Simulation summary

When ordered InP0.75As0.25 (R3m, no. 160) (under biaxial strain of +1% in the (0001) plane) is calculated with PBEsol, the volume is 26.4 Å³/atom.

When Hf3Zr3AlGe (hafnium zirconium aluminum germanide) (R-3, no. 148) is calculated with r2SCAN, the density of states within about 0.4 eV of the Fermi level is 1.052 states/eV per atom.

When Sr4In2PN (Amm2, no. 38) ([100] axis strained uniaxially by +1%) is calculated with PBE, the lattice constant a is 5.614 Å, the lattice constant b is 3.926 Å, the lattice constant c is 22.25 Å, the density is 4.233 g/cm³, the mean distance to the nearest neighbour is 2.866 Å and the shortest distance from P to its first shell of neighbours is 2.906 Å.

When CuPt-ordered InAs0.5Sb0.5 (+1.6% biaxial strain in (11-20), no Poisson relaxation) is calculated with PBEsol, the mean distance to the nearest neighbour is 2.713 Å, the shortest distance from As to its first shell of neighbours is 2.667 Å and the longest distance from As to its first shell of neighbours is 2.735 Å.

We ran PBEsol on cubic PbTiO3 (Pm-3m) (remark: doubtful) and found that its hole mass (harmonic mean over directions) is 0.410 m_e.

When La3FeAl2O9 (P4/mmm) is calculated with MACE-MPA-0 (machine-learned potential), the bulk modulus is 187 GPa.

We ran PBE on HfSi3C4 (P3m1, no. 156) and found that its lowest optical phonon at the zone centre (negative if imaginary) is 55.96 cm⁻¹.

We ran LDA on ThRu3Si2 (thorium ruthenium silicide) (P6/mmm, no. 191) and found that its density of states within about 0.2 eV of the Fermi level is 0.605 states/eV per atom.

When wurtzstannite Cu2MnGeS4 (shear strain of +4.5% between the [001] and [100] directions) is calculated with PBE, the largest spin moment on one atom is 4.151 μB, the energy relative to the unstrained cell is 2.825 meV/atom and the shear stress is 1.034 GPa. In experiments on unstrained Cu2MnGeS4 (Pmn21), the ordered moment is 4.3 μB (for Mn, neutron diffraction).

We ran PBE on Pb3CGe2 (P3m1) and found that its volume is 28.7 Å³/atom.

When Mg2ZnO3 (magnesium zinc oxide) (P3m1, no. 156) (P3m1 configuration, 33% heteroatomic pairs) is calculated with PBEsol, the volume is 11.9 Å³/atom.

We ran PBE on Cs2PtC2 (cesium platinum carbide) (P-3m1, no. 164) and found that its lowest optical phonon at the zone centre (negative if imaginary) is 25.69 cm⁻¹.